First-principles data

Crystal & Symmetry & System & Functional & Remark & Result & observed \\
\hline
scandium(III) selenide & C2/m, monoclinic & - & MACE-MPA-0+D3(BJ) (machine-learned potential) & - & formation energy from the elements -1.7 eV/atom & - \\
GeSn5C2 & P3m1, trigonal & - & HSE06 hybrid DFT & - & DOS within ~0.2 eV of EF 0.311 states/eV per atom & - \\
Sn2Si & P3m1, trigonal & - & PET-MAD-S 1.6 (machine-learned potential) & - & atomic volume 30 Å³/atom & - \\
RuPt & P-6m2 & - & r2SCAN meta-GGA & - & resistivity–mean free path product in the basal plane 5.360 10⁻¹⁶ Ω m²; (ρλ)_c 5.225 10⁻¹⁶ Ω m² & - \\
HgZn2AgMg2 & C2/m, monoclinic & +2.25% biaxial strain in the (001) plane & DFT (PBEsol) & without LO-TO splitting & highest-frequency Γ mode without LO–TO splitting 239 cm^-1 & - \\
MgSrS2O8 & P-3m1, trigonal & on the lattice of CaMgS2O8 & HSE06 hybrid DFT & - & average nearest-neighbor distance 1.596 Å; average Sr-site bond length (6 nearest neighbors) 2.581 Å & - \\
Hg5CdS4Te2 & P3m1, trigonal & +3% uniaxial strain along [11-20] & HSE06 hybrid DFT & - & computed band gap Eg 0.0 eV & - \\
CuPd2In & Fm-3m, cubic & - & HSE06 hybrid DFT & - & atomic volume 15 Å³/atom & - \\
PdZrMg2 & P4/mmm, tetragonal & - & r2SCAN meta-GGA & - & DOS within ~0.2 eV of EF 0.876 states/eV per atom; unscreened plasma energy averaged over polarisation directions 4.722 eV; bare in-plane plasma frequency ωp,ab 5.064 eV; free-carrier plasma energy in the c direction 3.950 eV; ρ0λ averaged over transport directions 10.16 10⁻¹⁶ Ω m²; resistivity–mean free path product in the basal plane 8.636 10⁻¹⁶ Ω m² & - \\
AlGe2Sb & I-42d, tetragonal & +0.8% biaxial strain in the (001) plane & CHGNet 0.3.0 (machine-learned potential) & doubtful: it relaxed to a cell whose proportions differ from the given one's by over 8% & E_strained − E_unstrained 0.166 meV/atom; mean biaxial stress (tension positive) 0.138 GPa & - \\
WTa7 & Cmmm, orthorhombic & - & r2SCAN meta-GGA & - & computed band gap Eg 0.0 eV & - \\
Rh2InSn3 & Fmm2 & - & BEEF-vdW & - & DOS within ~0.4 eV of EF 0.483 states/eV per atom; RhSn2–RhIn2 mixing energy (I4/mcm endmembers as reference) -3.939 meV/atom & - \\
anatase TiO2 & I41/amd & +0.75% uniaxial strain along [100] & DFT (PBEsol) & without LO-TO splitting & highest-frequency Γ mode without LO–TO splitting 617 cm^-1 & unstrained TiO2 (anatase, I41/amd): highest zone-centre phonon = 639 cm⁻¹ (powder, Raman) \\
Pd2AuMg & P4/mmm, tetragonal & - & HSE06 hybrid DFT & without LO-TO splitting & highest-frequency Γ mode without LO–TO splitting 227 cm^-1 & - \\
spinel magnesium orthogermanate & - & - & DFT-LDA & doubtful: it includes the strain energy of another functional's geometry & formation energy from the elements -2.7 eV/atom & - \\
CuPdPtHf & I-4m2, tetragonal & +2.4% biaxial strain in the (001) plane, other dimensions held & r2SCAN meta-GGA & - & average nearest-neighbor distance 2.811 Å; shortest bond length from Pt to its first coordination sphere 2.811 Å; longest Pt bond length in the first coordination shell 2.886 Å & - \\
CaHfF6 & Fm-3m & - & M06-SX & - & computed direct band gap 10.32 eV & - \\
AlIn3As2Sb2 & Cmm2, orthorhombic & - & SevenNet-l3i5 (machine-learned potential) & without LO-TO splitting & highest-frequency Γ mode without LO–TO splitting 308 cm^-1 & - \\
W2Ti & Fd-3m, cubic & - & HSE12+SOC & - & computed band gap Eg 0.0 eV & - \\
Ir2WNb & Pmmm, orthorhombic & - & r2SCAN meta-GGA & - & atomic volume 15 Å³/atom & - \\
Au2InSb & Pm, monoclinic & +0.75% uniaxial strain along [010] & HSEsol+SOC & doubtful: it relaxed to a cell whose proportions differ from the given one's by over 8% & computed band gap Eg 0.0 eV & - \\
full-Heusler Ru2TiGe & - & +3.6% shear strain between [110] and [001] & optB88-vdW & - & DOS within ~0.2 eV of EF 0.069 states/eV per atom; E_strained − E_unstrained 5.982 meV/atom; shearing stress (τ) 3.791 GPa & - \\
CuAlTi2 & P4/mmm, tetragonal & on the lattice of Ti2AlAg & N12 & without LO-TO splitting & highest-frequency Γ mode without LO–TO splitting 338 cm^-1 & - \\
Cu3Ni & Pmmm, orthorhombic & - & PET-OMAD-S (machine-learned potential) & without LO-TO splitting & highest-frequency Γ mode without LO–TO splitting 269 cm^-1 & - \\